Simulation summary

Crystal & Space group & System & Method & Remark & Result & lab value \\
\hline
Sr3ReH7 & P63/mmc & -1.5% uniaxial strain along [0001] & AM05 & - & calculated Eg (direct) 1.143 eV & - \\
tetragonal Zr2CN & P4/mmm & +1.5% biaxial strain in the (100) plane & PBEsol+SOC & - & DOS within ~0.2 eV of EF 0.259 states/eV per atom; average vF 7.920 10⁵ m/s & - \\
orthorhombic SnIn3Cu2Ni2 & Pmm2 & - & PET-OMat-S (machine-learned potential) & without LO-TO splitting & highest-frequency Γ mode without LO–TO splitting 210 cm⁻¹ & - \\
CdSn3S4 & R-3m & -3% uniaxial strain along [0001] & MS2 & doubtful: the gap is so narrow that the bands may be crossed or inverted & calculated Eg (direct) 0.042 eV & - \\
hexagonal BaSi2 & P6/mmm & at 0.5 GPa & DFT (PBEsol) & without LO-TO splitting & highest-frequency Γ mode without LO–TO splitting 443 cm⁻¹ & BaSi2 (orthorhombic, Pnma): highest zone-centre phonon = 486 cm⁻¹ (film, Raman microscopy) \\
GaSe & - & 2D sheet, +1.6% biaxial strain in its plane & DFT (PBEsol) & - & ionization potential (IP) 5.80 eV & - \\
hexagonal Mg3YSi2 & P6/mmm & at 1.5 GPa & DFT (PBEsol) & - & DOS within ~0.2 eV of EF 0.447 states/eV per atom & - \\
Ta5W3 & Im-3m & - & PET-OMat-S (machine-learned potential) & - & bulk modulus B0 220 GPa & - \\